First-principles data

1. orthorhombic potassium scandium zirconium oxide KScZr2O6 in Amm2, no. 38: MACE-MPA-0+D3(BJ) (machine-learned potential) shear modulus (Hill average) 48.97 GPa, Young's modulus (Hill average) 130.4 GPa, Poisson's ratio (Hill average) 0.332, longitudinal speed of sound in a polycrystal 6.839 km/s, transverse speed of sound in a polycrystal 3.431 km/s, elastic Debye temperature 470.1 K
2. hexagonal WMoS2Te2 in P-6m2, no. 187: LDA (remark: doubtful) shear modulus (Hill average) 43.92 GPa, Young's modulus (Hill average) 104.2 GPa, elastic constant C11 203.5 GPa, elastic constant C12 45.08 GPa, elastic constant C13 12.86 GPa, elastic constant C33 55.25 GPa
3. monoclinic intermetallic Fe7Co6Ni in P2/m, no. 10: MEAM (force field) shear modulus (Hill average) 75.56 GPa, Young's modulus (Hill average) 202.5 GPa
4. monoclinic gold chromium gallium oxide AuCr2GaO4 in C2/m, no. 12: SevenNet-0 (machine-learned potential) (remark: not the ground state) shear modulus (Hill average) 45.15 GPa, Young's modulus (Hill average) 119.5 GPa
5. trigonal indium gallium arsenide InGaAs2 in P3m1, no. 156: PET-OMat-S (machine-learned potential) shear modulus (Hill average) 28.73 GPa, Young's modulus (Hill average) 72.20 GPa, elastic constant C11 88.74 GPa, elastic constant C12 34.94 GPa, elastic constant C13 21.40 GPa, elastic constant C33 112.2 GPa
6. ZnTe (zinc telluride): LDA+U shear modulus (Hill average) 26.32 GPa, Young's modulus (Hill average) 68.22 GPa, elastic constant C11 78.46 GPa, elastic constant C12 44.45 GPa, elastic constant C44 35.26 GPa [measured: shear modulus 23 GPa (polycrystal, 298 K), Young's modulus 60 GPa (polycrystal, 298 K), C11 71.3 GPa (cubic), C12 40.9 GPa (cubic), C44 31.2 GPa (cubic)]
7. tetragonal FeF2 (iron(II) fluoride) in P42/mnm, no. 136: PBEsol shear modulus (Hill average) 33.30 GPa, Young's modulus (Hill average) 90.76 GPa, largest spin moment on one atom 3.288 μB, Poisson's ratio (Hill average) 0.363, longitudinal speed of sound in a polycrystal 5.929 km/s, transverse speed of sound in a polycrystal 2.753 km/s [measured: ordered moment 4 μB (for Fe, 23 K)]
8. orthorhombic PbSe (lead selenide) in Cmcm, no. 63: GFN1-xTB (tight binding) (remark: doubtful: it relaxed to a cell whose proportions differ from the given one's by over 8%) shear modulus (Hill average) 26.39 GPa, Young's modulus (Hill average) 67.65 GPa, energy relative to the rocksalt structure -12.34 meV/atom, Poisson's ratio (Hill average) 0.282 [measured: PbSe (Fm-3m): shear modulus 26.2 GPa (isotropic average of measured elastic constants), Young's modulus 65.2 GPa (300 K, ultrasonic pulse-echo), Poisson's ratio 0.27 (polycrystal)]
9. orthorhombic tantalum carbide Ta2C3 in Pnma, no. 62: PET-OMAD-S (machine-learned potential) shear modulus (Hill average) 182.1 GPa, Young's modulus (Hill average) 437.6 GPa, Poisson's ratio (Hill average) 0.202, longitudinal speed of sound in a polycrystal 6.263 km/s, transverse speed of sound in a polycrystal 3.829 km/s, elastic Debye temperature 572.2 K
10. monoclinic sodium cobalt tin oxide Na2CoSnO4 in C2/m, no. 12: PET-OMat-S (machine-learned potential) shear modulus (Hill average) 57.10 GPa, Young's modulus (Hill average) 143.4 GPa, Poisson's ratio (Hill average) 0.256, longitudinal speed of sound in a polycrystal 5.870 km/s, transverse speed of sound in a polycrystal 3.362 km/s, elastic Debye temperature 488.2 K
11. cubic barium hafnium sulfide: MACE-MPA-0 (machine-learned potential) shear modulus (Hill average) 37.27 GPa, Young's modulus (Hill average) 94.82 GPa, energy relative to the P4mm structure 0.00 meV/atom, Poisson's ratio (Hill average) 0.272, longitudinal speed of sound in a polycrystal 4.657 km/s, transverse speed of sound in a polycrystal 2.605 km/s
12. monoclinic HgZn3Se2Te2 in Pm, no. 6: Stillinger-Weber (force field) shear modulus (Hill average) 25.89 GPa, Young's modulus (Hill average) 68.59 GPa, Poisson's ratio (Hill average) 0.325, longitudinal speed of sound in a polycrystal 3.976 km/s, transverse speed of sound in a polycrystal 2.026 km/s, elastic Debye temperature 226.3 K
13. 3C-silicon carbide: GFN1-xTB (tight binding) shear modulus (Hill average) 137.3 GPa, Young's modulus (Hill average) 336.7 GPa, energy relative to the wurtzite structure -40.90 meV/atom, Poisson's ratio (Hill average) 0.226, Vickers hardness (empirical estimate) 20.74 GPa [measured: shear modulus 168 GPa (β, single crystal, unrelaxed, resolved on {111}<110> slip system, from measured elastic constants), Young's modulus 470 GPa (sphalerite), Poisson's ratio 0.19 (β), microindentation hardness 2500 kgf/mm² (β, cubic)]
14. orthorhombic LiPTeO6 in Imma, no. 74: PBEsol shear modulus (Hill average) 110.4 GPa, Young's modulus (Hill average) 265.3 GPa, Poisson's ratio (Hill average) 0.202, longitudinal speed of sound in a polycrystal 8.426 km/s, transverse speed of sound in a polycrystal 5.149 km/s
15. RbKSe3 in Cmc21: MACE-MPA-0 (machine-learned potential) shear modulus (Hill average) 6.48 GPa, Young's modulus (Hill average) 16.77 GPa, Poisson's ratio (Hill average) 0.295, longitudinal speed of sound in a polycrystal 2.540 km/s, transverse speed of sound in a polycrystal 1.369 km/s, elastic Debye temperature 139.4 K
16. HgCd3S2Te2 in P3m1: Stillinger-Weber (force field) shear modulus (Hill average) 23.59 GPa, Young's modulus (Hill average) 60.88 GPa, elastic constant C11 76.18 GPa, elastic constant C12 31.46 GPa, elastic constant C13 32.31 GPa, elastic constant C33 92.91 GPa